How well do first-principles methods describe Ca3Ag2Al7 (R-3m)?

Lattice constant a. Measurements give 5.614 Å (diffraction). Calculations give 5.603 Å with r²SCAN.

Lattice constant c. Experiment gives 26.788 Å (diffraction). Calculations give 26.72 Å with r²SCAN.

Volume. Experiment gives 20.31 Å³/atom (diffraction). Calculations give 20.17 Å³/atom with r²SCAN, 19.85 Å³/atom with PET-OMAD-S (machine-learned potential), 20.52 Å³/atom with GGA-PBE and 19.93 Å³/atom with GGA-PBEsol.